Ag1 Lu1 O12 Sb4 (No. 2) was studied in PET-MAD-S 1.6 (machine-learned potential), where its mean atomic volume equals 13.7 Å³/atom.

Mo2 N4 Nb1 Zr1 (No. 10) (-0.75% equibiaxial strain in (001)) was studied in DFT (r2SCAN), where its mean atomic volume equals 10.6 Å³/atom.

Al1 As3 Ga5 P3 (No. 8) was studied in GFN1-xTB (tight binding), where its mean atomic volume equals 22.9 Å³/atom.

Ba2ZrTiO6 (Fm-3m) (+1.5% biaxial strain in the (001) plane) was studied in PET-OMAD-S+D3(BJ) (machine-learned potential), where its mean atomic volume equals 13.5 Å³/atom.

Within DFT (PBE), MgZn3Cd2O6 (Cm) (+1% biaxial strain in the (100) plane) is found to have a mean atomic volume of 13.9 Å³/atom.

Bi2 Ga2 In1 Sb1 (No. 156) (-0.75% equibiaxial strain in (0001)) was studied in PET-OMAD-S (machine-learned potential), where its mean atomic volume equals 32.3 Å³/atom.

Ba3 O5 Ti1 (No. 140) was studied in DFT (LDA) (remark: doubtful), where its mean atomic volume equals 16.5 Å³/atom.

CuS2 (copper disulfide) (No. 58) (uniaxial [100] strain of +1.5%) was studied in DFT (PBE), where its mean atomic volume equals 16.8 Å³/atom. Experiment gives unstrained CuS2 (P21) a volume of 15.50 Å³/atom (293 K, diffraction).